V6FeRu [Cmmm] by r2SCAN => ⟨μ_spin(Fe)⟩ including induced moments 1.07 μB
Sc2FePt9 [P4/mmm] by r2SCAN+SOC => m_orb(Fe) for M ∥ c 0.070 μB, m_orb(Sc) for M ∥ [110] -0.003 μB, m_orb(Fe) for M ∥ [110] 0.056 μB
Nowotny–Juza lithium zinc nitride, r2SCAN-optimized structure by G0W0 from PBE => theoretical band gap 1.91 eV [experiment: band gap 1.91 eV (at an unstated temperature)]
cubic PbSe(111)/tetragonal TeO2(110) interface by r2SCAN+rVV10 with HSE06 band edges (remark: this method missed its lab check) => CBO (PbSe − TeO2) -1.71 eV
tetragonal La2Sc2Si2N [I4/mmm] by r2SCAN => magnetization M 0.00 Bohr magnetons per atom
PdS2O6F2 [P-3], at 300 K by r2SCAN+rVV10 => κ-weighted median phonon group velocity for transport along the most conductive direction 1.7 km s⁻¹, median lifetime of heat-carrying phonons along the direction of highest thermal conductivity 6.0 ps
Cs2HgBr4 [Pnma] by r2SCAN+rVV10 => EFG tensor eigenvalue V_zz for Hg 6.47 ×10²¹ V/m², (V_xx − V_yy)/V_zz at the Hg site 0.85, Hg NQCC (absolute value) 60.6 MHz, position of the highest-frequency peak in the mercury NQR spectrum 33.7 MHz
hexagonal Ti6MnP2 (titanium manganese phosphide) [P-62m] by r2SCAN+SOC => m_orb(Mn) for M ∥ c 0.005 μB, m_orb(Mn) for M ∥ a 0.002 μB
tetragonal BaZrN2 (barium zirconium nitride) [P4/nmm] by r2SCAN+SOC => undoped electrical conductivity over relaxation time at 600 K 9.8e-06 ×10¹⁸ per Ω m s
TlAuVCl6 [P1] by r2SCAN+U+rVV10 => EFG tensor eigenvalue V_zz for Au -36.3 ×10²¹ V/m², (V_xx − V_yy)/V_zz at the Au site 0.30, Au NQCC (absolute value) 480 MHz, position of the highest-frequency peak in the gold NQR spectrum 243 MHz
cubic CaGaF6 (calcium gallium fluoride) [Fm-3m] by HSE06 => highest F on-site moment magnitude within atom-centered spheres 0.17 μB
tetragonal MgHgS2 (magnesium mercury sulfide) [I-42d] by r2SCAN => h⁺ polaron eff. mass 1.7 mₑ
tetragonal Sr2TiO3F2 [P4/nmm], aluminum substitutional on titanium, growth conditions most conducive to defect formation by r2SCAN with HSE06 band edges (remark: further charges may be stable) => defect formation energy of the 0 charge state for E_F at the valence band edge 1.25 eV
rhombohedral RbTeF6 [R-3m] by r2SCAN => magnetization M 0.00 Bohr magnetons per atom
La4YN5 [I4], holes by HSE06+SOC => Seebeck coefficient (1e+18 cm⁻³ doping, 600 K) 666 μV K⁻¹, Seebeck coefficient (1e+19 cm⁻³ doping, 600 K) 469 μV K⁻¹, Seebeck coefficient (1e+20 cm⁻³ doping, 600 K) 280 μV K⁻¹, Seebeck coefficient (1e+21 cm⁻³ doping, 600 K) 119 μV K⁻¹
monoclinic TiGeTe6 [C2/m], p-type conduction by r2SCAN+SOC (remark: The undoped crystal's own electrons and holes change the coefficient by 10 μV/K or more up to 10¹⁹ per cm³ at 600 K and up to 10²⁰ at 900 K, and the second set's often at heavier doping and lower temperature too. Those values, of which some even have their sign reversed, hang on the gap, and on giving electrons and holes the same relaxation time. r2SCAN usually makes a gap too narrow. HSE06 gives these bands a gap of 0.48 eV) => Seebeck coefficient (1e+18 cm⁻³ doping, 600 K) 13 μV K⁻¹
orthorhombic La2AlTe (lanthanum aluminum telluride) [Cmcm] by r2SCAN+rVV10 => magnetization M 0.00 Bohr magnetons per atom
Pd8AuGa2 [C2/m], 197Au Mössbauer spectrum by r2SCAN => quadrupole splitting ΔE_Q of Au -0.50 mm/s, EFG tensor eigenvalue V_zz for Au -4.41 ×10²¹ V/m², (V_xx − V_yy)/V_zz at the Au site 0.69
monoclinic Pd-Pt-In compound PdPt10In6 [C2/m] by r2SCAN => (V_xx − V_yy)/V_zz at the Pd site 0.17
rhombohedral K3Ce3SnSe8 (potassium cerium tin selenide) [R-3m] by r2SCAN+rVV10 => Ce 4f electron count per atom (filled states) 1.2, occupied Ce 4f band centre relative to E_F -0.39 eV
tetragonal LiNd2Si2 (lithium neodymium silicide) [P4/mbm] by r2SCAN => EFG tensor eigenvalue V_zz for Li 0.09 ×10²¹ V/m², (V_xx − V_yy)/V_zz at the Li site 0.00, Li NQCC (absolute value) 0.091 MHz, position of the highest-frequency peak in the lithium NQR spectrum 0.046 MHz, EFG tensor eigenvalue V_zz for Si 1.90 ×10²¹ V/m², (V_xx − V_yy)/V_zz at the Si site 0.78
monoclinic La-Mn-Fe compound La2MnFe2 [C2/m] by r2SCAN => T_N 435 K, mean-field ordering temperature 869 K, paramagnetic Curie–Weiss temperature 471 K
Y3ScO6 [Cmc21], interstitial Y, in the growth that favours it most by r2SCAN with HSE06 band edges (remark: further charges may be stable) => formation energy for E_F in the middle of the band gap -0.27 eV
tetragonal BaCa2BiAs (barium calcium bismuth arsenide) [P4mm] by HSE06+SOC => thermoelectric power of the undoped crystal at 900 K with density-of-states scattering -763 μV K⁻¹